DFT results

crystal & symmetry & system & functional & remark & result & lab value \\
\hline
Ba4Hf3ZrO10S2 & P4mm & -1% biaxial strain in the (001) plane & GGA-PBE & doubtful & energy relative to the unstrained structure 3.558 meV/atom & - \\
marcasite-type OsAs₂ & - & biaxial ε∥ = +1%, (010) plane & LDA & - & atomic volume 17.1 A^3/atom & unstrained OsAs2 (Pnnm): volume 16.82 Å³/atom (diffraction) \\